First-principles data

Ga2O3 (space group P-3m1) by CHGNet 0.3.0 (machine-learned potential) (remark: doubtful: it relaxed to a cell whose proportions differ from the given one's by over 8%) → atomic volume 13 Å^3/atom [measured: Ga2O3 (C2/m): volume = 10.44 Å³/atom (273 K, diffraction)]
RuNiBi2 (space group P-3m1), +0.8% biaxial strain in the (0001) plane by DFT (PBE) → atomic volume 21 Å^3/atom
δ-TiH2 by TPSS → atomic volume 7 Å^3/atom [measured: volume = 7.25 Å³/atom (diffraction)]
NbOF2 (space group P4/mmm) by DFT (PBEsol) → atomic volume 16 Å^3/atom
CuPt-ordered InAlP2 (space group R3m) by PBE+D3 → atomic volume 23 Å^3/atom
AgAl7 (space group Pmmm) by MACE-MPA-0 (machine-learned potential) → atomic volume 17 Å^3/atom
Ca2PbO4 (space group Pbam) by r2SCAN meta-GGA → atomic volume 14 Å^3/atom [measured: volume = 13.73 Å³/atom (diffraction)]
MgBi2O5 (space group Cmcm), at 6 gigapascals by PET-MAD-S 1.6 (machine-learned potential) → atomic volume 15 Å^3/atom
Ga5AlAs6 (space group Pm) by PET-OMat-S (machine-learned potential) → atomic volume 24 Å^3/atom
NaInO2 (space group R-3m) by DFT (PBEsol) → atomic volume 15 Å^3/atom
LiTaO3 (space group C2/c) by DFT (PBE) → atomic volume 12 Å^3/atom [measured: LiTaO3 (R3c): volume = 10.57 Å³/atom (293 K, diffraction)]
MoSSe (space group P-6m2), (0001) in-plane biaxial strain of +1.5% by SevenNet-0+D3(BJ) (machine-learned potential) → atomic volume 19 Å^3/atom